With r²SCAN, we obtain for Cu5O2(SeO3)2Cl2 (P-1) a calculated smallest valence-to-conduction band separation at the same k-point of 1.07 eV.

Calculations on LaAlF6 (R-3m) with r²SCAN0 yield a calculated smallest valence-to-conduction band separation at the same k-point of 10.32 eV, a density of 5.12 g/cm^3 and a formation energy with respect to competing phases of 39 meV per atom.

Calculations on Na2MoCl4 (P4/mmm) with r²SCAN+U+rVV10 yield a calculated smallest valence-to-conduction band separation at the same k-point of 3.35 eV.

With HSE06, we obtain for Zn3As2 (I-42d) a calculated smallest valence-to-conduction band separation at the same k-point of 1.04 eV, a density of 5.60 g/cm^3 and a formation energy with respect to competing phases of 46 meV per atom. Experimentally, Zn3As2 (I41/acd) has a band gap of 1.0 eV. Experimentally, Zn3As2 (α, I41cd) has a density of 5.578 g/cm³.

With HSE06, we obtain for MgTi(BO3)2 (R-3) a calculated smallest valence-to-conduction band separation at the same k-point of 4.69 eV.

With HSE06, we obtain for Ag3AuO2 (R-3m) a calculated smallest valence-to-conduction band separation at the same k-point of 1.63 eV.

With HSE06, we obtain for antifluorite Mg2Ge a calculated smallest valence-to-conduction band separation at the same k-point of 1.79 eV. In experiments on it, the smallest direct gap is 1.64 eV (antifluorite, E0 transition at k = 0, tentative assignment, electroreflectance).

With PBE, we obtain for MgS2O6 (R-3) a calculated smallest valence-to-conduction band separation at the same k-point of 4.46 eV.

With r²SCAN+D4, we obtain for PCl9 (P-421m) a calculated smallest valence-to-conduction band separation at the same k-point of 2.51 eV.

With HSE06, we obtain for RbInH2 (Cmcm) a calculated smallest valence-to-conduction band separation at the same k-point of 1.53 eV.

With HSE06, we obtain for Na3CoH6 (Fm-3m) a calculated smallest valence-to-conduction band separation at the same k-point of 4.43 eV.

With HSE06, we obtain for CaCd2P2 (P-3m1) a calculated smallest valence-to-conduction band separation at the same k-point of 1.60 eV. In the lab, it shows a band gap of 1.58 eV (powder, photoluminescence).

With r²SCAN+rVV10, we obtain for Cs2LiCrI6 (P-3m1) a calculated smallest valence-to-conduction band separation at the same k-point of 1.45 eV.

Calculations on ScHf2TiN5 (Cm) with HSE06 yield a calculated smallest valence-to-conduction band separation at the same k-point of 3.17 eV.

Calculations on CdSiN2 (I-42d) with HSEsol yield a calculated smallest valence-to-conduction band separation at the same k-point of 3.67 eV, a density of 6.09 g/cm^3 and a formation energy with respect to competing phases of 54 meV per atom.

With PBE+U, we obtain for Sr2FeHfO6 (I-4c2) a calculated smallest valence-to-conduction band separation at the same k-point of 0.63 eV.

Calculations on CuZn2GaTe4 (I-42m) with r²SCANh yield a calculated smallest valence-to-conduction band separation at the same k-point of 1.74 eV and a density of 5.77 g/cm^3.

With r²SCAN+U, we obtain for O1-NiO2 (P-3m1) a calculated smallest valence-to-conduction band separation at the same k-point of 1.85 eV.

Calculations on Rb2PbCl6 (Fm-3m) with HSE06 yield a calculated smallest valence-to-conduction band separation at the same k-point of 2.29 eV.

With HSE06, we obtain for Cs2TiS6 (C2/c) a calculated smallest valence-to-conduction band separation at the same k-point of 2.35 eV.

Calculations on HgTi2N2Cl4 (P21/c) with HSE06 yield a calculated smallest valence-to-conduction band separation at the same k-point of 1.59 eV.

Calculations on Rb2RhF6 (P-3m1) with r²SCAN yield a calculated smallest valence-to-conduction band separation at the same k-point of 0.53 eV.

Calculations on Li2MnCl4 (I4/mmm) with r²SCAN+U+rVV10 yield a calculated smallest valence-to-conduction band separation at the same k-point of 4.73 eV.

With r²SCAN+rVV10, we obtain for TlYCl4 (P2/c) a calculated smallest valence-to-conduction band separation at the same k-point of 4.63 eV.